Calculated properties

Formula	Space group	System	expt.	Method	Remark	Result
ordered Hf0.75Zr0.25O2	Pmm2	+3% uniaxial strain along [010]	-	PBE	-	energy relative to the unstrained cell 6.278 meV/atom; uniaxial stress, positive in tension 6.011 GPa
NiCu8Sb3	I-4m2	-	-	PBE	-	theoretical band gap 0.00 eV
STi	P-6m2	-1% uniaxial strain along [0001]	-	PBEsol	-	mean transverse strain 0.297 %
Tl2Fe2O3	P21/c	-	-	PBE+U	-	largest spin moment on one atom 3.670 μB
LiBiV2O7	C2	+0.8% uniaxial strain along [001]	-	PBEsol	-	volume 13.7 Å³ per atom
CoMn3NiPd	P4mm	-	-	PET-OMat-S (machine-learned potential)	-	formation energy -0.09 eV per atom
ordered SrZr0.5Ti0.5O3	Pmm2	-	-	GLLB-SC	-	mean electron effective mass 1.88 electron masses
NbMoN2	P-3m1	-	-	PBEsol	-	density of states within about 0.4 eV of the Fermi level 0.377 states/eV per atom; highest zone-centre vibration of the computed cell 611.6 cm⁻¹
ILa2Mn2	P-6m2	+3% shear strain between [1-100] and [0001]	-	PBEsol	-	density of states within about 0.2 eV of the Fermi level 1.096 states/eV per atom; energy relative to the unstrained cell 2.206 meV/atom; shear stress 0.953 GPa
ordered Hg0.5Cd0.5Se	P3m1	at 4 GPa	-	Stillinger-Weber (force field)	-	lowest optical phonon at the zone centre (negative if imaginary) 59.78 cm⁻¹
Bi2Se3	-	nanosheet	-	PBEsol	-	electron affinity 5.12 eV
CuP2	P21/c	+2.25% shear strain between [010] and [001]	-	LDA	doubtful	hole mass (harmonic mean over directions) 0.360 m_e
Ge2HfSi6W3	Cm	-	-	WC	-	density of states within about 0.4 eV of the Fermi level 0.250 states/eV per atom
O5TiW	Amm2	-2.4% biaxial strain in the (001) plane	-	PBE	-	volume 12.9 Å³ per atom
SnGe3O8	C2/m	-0.5% biaxial strain in the (001) plane	-	rigid-ion Morse (force field)	-	volume 9.9 Å³ per atom
β-O7Si2Y2	-	+3% biaxial strain in the (001) plane, other dimensions held	-	PBEsol	-	energy relative to the unstrained cell 22.96 meV/atom; mean in-plane stress, positive in tension 9.069 GPa
Cl6CsKTe	F-43m	-	-	PBEsol	-	mean electronic relative permittivity 3.168; long-wavelength refractive index (mean over directions) 1.780; birefringence (extraordinary less ordinary index) 0.000
B4Fe7Ni	Amm2	at 5 GPa	-	PBEsol	-	net magnetic moment 1.06 μB per atom
ScGaAl6N8	C2/m	+1.5% biaxial strain in the (100) plane	-	PBEsol	-	theoretical smallest direct gap 2.739 eV
Ca2HfO6Sn	C2/m	-	-	r2SCAN	-	mean electron effective mass 0.55 electron masses
wurtzite GaP	P63mc	+2% biaxial strain in the (10-10) plane	GaP (P63mc): band gap 2.19 eV (nanostructure, film, 10 K, photoluminescence excitation)	HSE06@PBE	-	theoretical band gap 1.88 eV
ordered ZrSi1.5Ge0.5C2	P3m1	-	-	rev-vdW-DF2	-	volume 13.8 Å³ per atom
Ag2LaLi	P4/mmm	-1.6% uniaxial strain along [110]	-	PBEsol	-	density of states within about 0.2 eV of the Fermi level 0.640 states/eV per atom; mean Fermi velocity 5.240 10⁵ m/s
calcite-type AlBO3	R-3c	-	-	r2SCAN	-	formation energy -3.00 eV per atom
Nb2RuCu	P4mm	-	-	PET-OMat-S (machine-learned potential)	-	volume 15.7 Å³ per atom
Hf2O6PbSr	P4mm	-	-	PBEsol	-	mean electron effective mass 0.49 electron masses
O5V2	Cmcm	-	O5V2 (Pmmn): volume 12.80 Å³/atom (292 K, diffraction)	rev-vdW-DF2	-	volume 14.5 Å³ per atom
SiSn	P-3m1	-	-	PBE	-	density 4.379 g/cm³; mean distance to the nearest neighbour 2.572 Å; lattice constant a 4.254 Å; lattice constant c 21.31 Å; mean distance from the Sn site to its 4 nearest neighbours 2.709 Å
MnSe	P63/mmc	-	MnSe (NaCl type, Fm-3m): band gap 2.5 eV	LDA (VWN)	-	theoretical band gap 0.00 eV
O5Y2Zr	Pnma	+1% uniaxial strain along [001]	-	PBEsol	-	volume 14.1 Å³ per atom
wurtzite OZn	P63mc	+1.5% biaxial strain in the (0001) plane	unstrained OZn (P63mc): highest zone-centre phonon 551.7 cm⁻¹ (single crystal, 10 K, inelastic neutron scattering)	PBEsol	without LO-TO splitting	highest zone-center phonon frequency 519 cm⁻¹
CuGaO2	Cmc21	+1.5% biaxial strain in the (001) plane	unstrained CuGaO2 (R-3m): volume 11.32 Å³/atom (diffraction)	rev-vdW-DF2	-	volume 11.8 Å³ per atom